Computed values

Task: estimate the GW (G₀W₀@PBEsol) result for ScRbSe2 (R-3m, #166).
Answer: calculated band gap 2.8 eV

Q: What does DFT (r2SCAN) give for CdZnMg2Te4 (Pm, #6) (-2.4% biaxial strain in the (001) plane) (remark: without LO-TO splitting)?
A: The highest Γ-point phonon frequency is 275 cm^-1.

Task: estimate the PET-OMAD-S+D3(BJ) (machine-learned potential) result for cubic sodium selenoantimonate.
Answer: V/N 23 Å^3/atom
In the lab, it shows a volume of 26.38 Å³/atom (diffraction).

Q: What does TM give for cubic aluminum arsenide (-0.75% biaxial strain in the (110) plane)?
A: The calculated minimum direct energy gap is 2.450 eV.
In experiments on unstrained AlAs (zincblende, F-43m), the smallest direct gap is 3.0 eV.

Q: What does BEEF-vdW give for anti-ThCr2Si2-type BiGd2O2 (-0.5% uniaxial strain along [001])?
A: The D(E) averaged from about 0.2 eV below to about 0.2 eV above EF is 0.159 states/eV per atom, the DOS spin polarization near EF is -16.58 %, the max. atomic spin moment ms is 6.743 μ_B, the strain-induced change in total energy is 0.251 meV atom⁻¹ and the tension-positive uniaxial stress is -0.428 GPa.

Q: What does DFT (r2SCAN) give for Cd2BeSe3 (Cc, #9)?
A: The V/N is 24 Å^3/atom.

Task: estimate the DFT (PBEsol) result for BaLi2SbP (I4mm, #107) (remark: doubtful: the cell is unstable against strain in DFT).
Answer: bulk modulus B 39 GPa

Q: What does BEEF-vdW give for BiInY6O2 (Fm-3m, #225)?
A: The ΔHf is -1.4 eV/atom.

Q: What does DFT (r2SCAN) give for delta-Al3Pd2 (remark: without LO-TO splitting)?
A: The highest Γ-point phonon frequency is 338 cm^-1.

Q: What does DFT (r2SCAN) give for ZnPb2Br5Cl (Cm)?
A: The ΔHf is -1.2 eV/atom.

Task: estimate the PET-MAD-S 1.6 (machine-learned potential) result for ZnHg6S2Se5 (R3m, #160) (+3.38% shear strain between [0001] and [1-100]).
Answer: strain-induced change in total energy 1.289 meV atom⁻¹ and shear component of the stress tensor 0.434 GPa

Q: What does HSE06+BSE give for AgBS2 (I-42d)?
A: The BSE refractive index at 589 nm is 2.819.